Simulation summary

In the lab, CuInTe2 (I-42d) shows a volume of 29.33 Å³/atom (diffraction).
Task: estimate the DFT-HSE06 result for chalcopyrite copper indium telluride.
Answer: volume 30.6 Å³ per atom

Q: What does DFT-r2SCAN give for NbVW2 (Fm-3m, #225)?
A: The volume is 15.6 Å³ per atom.

Q: What does r2SCAN+D3(BJ)-ATM give for CsTaOBr2Cl2 (C2, #5)?
A: The volume is 27.6 Å³ per atom.

Task: estimate the AM05 result for Sc3As2Se (Immm).
Answer: volume 20.0 Å³ per atom